Computed values

r2SCAN+U gives the (101) surface of Mn2CrSbO6 (space group P21/c) an ionization energy of 5.51 eV.
strained cells' levels (r2SCAN, without spin-orbit coupling) gives Mg2ZnBN3 (space group P63/mmc) an electrons' deformation potential of 3.0 eV.
DFT (r2SCAN) gives Pd2InO4 (space group I4_1/a) (remark: without scattering by electrons; metallic, and in good metals electrons carry most of the heat; the lattice part leaves out scattering by electrons, so may be too high) a lattice thermal conductivity along a at 300 K by the Boltzmann equation in r2SCAN of 7.07 W/(m K), a lattice thermal conductivity along b at 300 K by the Boltzmann equation in r2SCAN of 7.07 W/(m K), a lattice thermal conductivity along c at 300 K by the Boltzmann equation in r2SCAN of 4.82 W/(m K), a mean lattice thermal conductivity with one isotope of each element at 300 K by the Boltzmann equation in r2SCAN of 6.43 W/(m K) and a lattice thermal conductivity in its best direction at 300 K by the Boltzmann equation in r2SCAN of 7.07 W/(m K).
DFT (r2SCAN) predicts that Y2Cu2In (space group P4/mbm) has a resistivity at 300 K of a square wire 8 nm wide in r2SCAN, with any correction for spin-orbit coupling of 33.7 μΩ cm, a Drude lifetime of the electrons at 300 K in r2SCAN, with any correction for spin-orbit coupling of 7.3 fs, a phonon-limited resistivity at 77 K by Ziman's formula in r2SCAN, with any correction for spin-orbit coupling of 8.22 μΩ cm, a plasma energy in r2SCAN, with any correction for spin-orbit coupling of 3.96 eV, a rise of the phonon-limited resistivity with temperature at 300 K in r2SCAN, with any correction for spin-orbit coupling of 0.349 % per K and a ratio of the highest to the lowest resistivity by direction in r2SCAN, with any correction for spin-orbit coupling of 1.89.
DFT (r2SCAN) predicts that a (0001)-oriented surface of KZn2(BO3)Cl2 (space group R32) has a surface energy of 0.25 J/m2.
PET-MAD, in a cluster expansion on structures that the potential relaxed and DFT didn't predicts that TiTaN (space group P3m1) (pair: Ta Ti) has a disordering temperature by a learned potential's cluster expansion of 440 K, a temperature of full disorder by a learned potential's cluster expansion of 480 K, a share of antisites at 1000 K by a learned potential's cluster expansion of 50 % and an ordering energy by a learned potential's cluster expansion of 17 meV per atom.
DD-RSH-CAM with spin-orbit coupling predicts that SrLa2Se4 (space group I-42d) has a computed band gap of 2.64 eV.
DD-r2SCANH with spin-orbit coupling gives BaZnO2 (space group P3_121) a computed band gap of 4.99 eV.
r2SCAN+rVV10 predicts that CsCl-type ScAl has a mean ε2 of the transitions between bands from 800 to 2500 nm of 18.0, a mean absorption of a small sphere in water from 700 to 1350 nm of 2.84 μm² per μm³ and a mean absorption of a small sphere in water from 400 to 700 nm of 13.9 μm² per μm³.
PBEsol, with HSE06's band energies predicts that BaBi2O6 (space group P-31m) has a weighted electron mobility, the mobility times the density-of-states mass to the power 3/2 of 16 cm²/(V s) and an electron mobility along c of 34 cm²/(V s).
DFT (r2SCAN) gives Sr6YSc(BO3)6 (space group R-3) a formation energy of -3.19 eV/atom.
DFT (r2SCAN) predicts that Ga2Te3 (space group Cc) has a lattice thermal conductivity along a at 300 K by the Boltzmann equation in r2SCAN of 3.50 W/(m K), a lattice thermal conductivity along b at 300 K by the Boltzmann equation in r2SCAN of 2.67 W/(m K), a lattice thermal conductivity along c at 300 K by the Boltzmann equation in r2SCAN of 3.76 W/(m K), a free path beyond which half of the heat is carried at 300 K by the Boltzmann equation in r2SCAN of 77.4 nm, a mean lattice thermal conductivity with one isotope of each element at 300 K by the Boltzmann equation in r2SCAN of 3.31 W/(m K) and a share of the heat-carrying phonons' scattering that is by four-phonon collisions at 300 K by the Boltzmann equation in r2SCAN of 11.0 %. As measured, Ga2Te3 (defect zinc blende, F-43m) has a thermal conductivity of 0.469 W/(m K) (lattice part). As measured, Ga2Te3 (sphalerite, F-43m) has a thermal conductivity of 0.469 W/(m K) (300 K, lattice part).
DFT (r2SCAN) predicts that Tb7NiI12 (space group R-3) has a bulk modulus of 20 GPa.
DFT (r2SCAN) gives Cu6InO8 (space group Fm-3m) a density of 5.42 g/cm³, an energy above competing phases of 15 meV/atom, a cohesive energy of 4.15 eV/atom and a states at Fermi level of 0.15 per eV per atom.
DFT (r2SCAN) predicts that NbPd6In (space group P4/mmm) has a density of 11.25 g/cm³, an energy above competing phases of -10 meV/atom, a cohesive energy of 4.67 eV/atom and a states at Fermi level of 0.16 per eV per atom.
DFT (r2SCAN) gives Heusler Cu2HfAl a volume of 14.6 Å³/atom.
HSE06, intrinsic part, bands filled at 300 K predicts that TiBe (space group Pm-3m) has a spin Hall conductivity in HSE06 of -107 ħ/e S/cm and a spin Hall conductivity in HSE06 with the spin along its own flow of 0 ħ/e S/cm.
DFT (r2SCAN) gives Nb2AuAl3 (space group P63/mmc) a net magnetic moment of 0.00 μB/atom.
r2SCAN, of the electrons alone, at long wavelengths predicts that CsCuO (space group Cmcm) has a birefringence of 0.530 and a refractive index of 1.952.
DFT (r2SCAN) predicts that brannerite-type ThTi2O6 has a lattice thermal conductivity in its best direction at 300 K by the Boltzmann equation in r2SCAN of 5.28 W/(m K).
hybrid DFT (HSE06) predicts that marcasite-type FeP2 (space group Pnnm) has a computed band gap of 1.57 eV. Experiment gives it a band gap of 0.37 eV.
r2SCAN+rVV10 predicts that a (001)-oriented surface of NaMgBO3 (space group C2/c) has a surface energy of 1.30 J/m2.
AMSET without the carriers' screening of phonons (r2SCAN's bands fitted to HSE06's, with spin-orbit coupling) predicts that W3TeO12 (space group P1) has a share of polar phonons in the pure crystal's scattering of electrons at 900 K of 95 %, a ratio of the best axis's peak power factor with electrons at 900 K by AMSET to the worst axis's at that doping of 2.6, a peak power factor with electrons at 900 K by AMSET along the best axis of 4.5 μW/(cm K²), a conductivity with 10¹⁹ electrons per cm³ at 900 K by AMSET of 9 S/cm and a mobility with 10¹⁹ electrons per cm³ at 900 K by AMSET of 5 cm²/(V s).
DFT (r2SCAN) predicts that a (10-11)-oriented surface of SmRhSn (space group P-62m) has a surface energy of 1.27 J/m2.